Computed values

| compound | symmetry | case | functional | remark | result | expt. |
|---|---|---|---|---|---|---|
| NaGaTe2 | I4/mcm | - | DFT (LDA) | - | bulk modulus 29 GPa | - |
| Mg2SnBr6 | - | sheet, -1.5% biaxial strain in its plane | HSE06@PBE | - | ionization energy 6.84 eV | - |
| LiHTaNbO6 | R3 | - | HSEsol | - | calculated smallest direct gap 4.729 eV | - |
| GaAlAsSb | P3m1 | - | DFT-PBE | - | elastic constant C33 118.1 GPa; elastic constant C44 26.75 GPa; Poisson's ratio (Hill average) 0.247; Vickers hardness (empirical estimate) 4.996 GPa; longitudinal speed of sound in a polycrystal 4.644 km/s; transverse speed of sound in a polycrystal 2.693 km/s | - |
| CoPdGe2 | P21 | -3% biaxial strain parallel to (001), zero out-of-plane strain | SevenNet-l3i5 (machine-learned potential) | - | energy relative to the unstrained cell 26.34 meV/atom; mean in-plane stress, positive in tension -11.09 GPa | - |
| CdCl2 | P63mc | on the lattice of CdBr2 | PBE+D3(BJ) | - | calculated band gap 3.45 eV | unstrained CdCl2 (R-3m): band gap = 6.4 eV (single crystal, near-normal-incidence reflectance) |
| BaNi9P5 | P63/mmc | - | DFT-PBE | - | lattice constant a 6.511 Å; lattice constant c 10.88 Å | a = 6.536, c = 10.854 Å (single crystal, single-crystal X-ray diffraction) |
| Zr2Ti2NbN5 | Immm | under biaxial strain of +1.5% in the (100) plane | LAK | - | density of states within about 0.2 eV of the Fermi level 0.390 states/eV per atom | - |
| Pb2SSe | P-4m2 | - | DFT-PBEsol | doubtful: the gap is so narrow that the bands may be inverted | hole mass (harmonic mean over directions) 0.555 m_e | - |
| SnSi2Ge3 | Imm2 | uniaxial strain ε = +1% along [001] | optB88-vdW | - | volume 24.7 Å³/atom | - |
| Li2Mn2CoO8 | C2/m | -2% biaxial strain in the (001) plane | DFT-PBEsol | doubtful | density of states within about 0.4 eV of the Fermi level 0.365 states/eV per atom; spin polarisation near the Fermi level 67.11 %; largest spin moment on one atom 2.198 μB; energy relative to the unstrained cell 6.970 meV/atom; mean in-plane stress, positive in tension -5.356 GPa | - |
| GaB7N8 | Imm2 | - | r²SCAN+D3(BJ) | - | density 2.746 g/cm³; mean distance to the nearest neighbour 1.477 Å; lattice constant a 2.578 Å; lattice constant b 26.57 Å; lattice constant c 4.546 Å; mean distance from the Ga site to its 3 nearest neighbours 1.648 Å | - |
| MoAl2 | Fm-3m | - | DFT-PBEsol | - | formation energy 0.50 eV/atom | - |
| RbKHgO2 | I4mm | uniaxial strain ε = +1.2% along [001] | DFT-PBE | - | energy relative to the unstrained cell 0.586 meV/atom; uniaxial stress, positive in tension 0.665 GPa | - |
| BiF3 | Fm-3m | - | mBJ | - | hole mass (harmonic mean over directions) 2.721 m_e | - |
| ScGe2SbTe5 | P3m1 | - | DFT-PBE | doubtful: it includes the strain energy of another functional's geometry | formation energy -0.40 eV/atom | - |
| ZnAl2O4 spinel | Fd-3m | - | rigid-ion Morse (force field) | - | volume 9.3 Å³/atom | volume = 9.44 Å³/atom (diffraction) |
| Cr3NiAs4 | P-3m1 | - | SevenNet-l3i5 (machine-learned potential) | - | volume 15.8 Å³/atom | - |
| Pb3C2Ge | I-4m2 | - | DFT-PBEsol | doubtful: it includes the strain energy of another functional's geometry | formation energy 1.19 eV/atom | - |
| C2GeSi5 | Cm | - | DFT-PBEsol | - | density of states within about 0.2 eV of the Fermi level 0.272 states/eV per atom | - |
| Ga3PAs2 | I-4m2 | on the lattice of In3PAs2 | PET-OMAD-S (machine-learned potential) | - | shear modulus (Hill average) 30.36 GPa; Young's modulus (Hill average) 60.87 GPa; elastic constant C11 62.47 GPa; elastic constant C12 -4.89 GPa; elastic constant C13 3.20 GPa; elastic constant C33 55.54 GPa | - |
| SnHg2Se2Te | P3m1 | - | rev-vdW-DF2 | - | volume 26.2 Å³/atom | - |
| Ni4SiGe3 | Pm | under biaxial strain of -2.4% in the (100) plane | SCAN | - | density of states within about 0.2 eV of the Fermi level 0.258 states/eV per atom | - |
| HfZrFe2Al2 | P-62m | - | DFT-PBEsol | - | formation energy -0.41 eV/atom | - |